DFT results

| formula | symmetry | observed | method | mean atomic volume [A^3/atom] |
|---|---|---|---|---|
| Y2Ag2InSn | P3m1 | - | r²SCAN+rVV10 | 23.6 |
| LaPt3 | Pm-3m | volume = 16.91 Å³/atom (diffraction) | r2SCAN | 18.7 |
| niobium trisulphide-HP | - | - | r²SCAN+D4 | 19.0 |
| BiInO4 | Cmmm, orthorhombic | - | r2SCAN | 13.4 |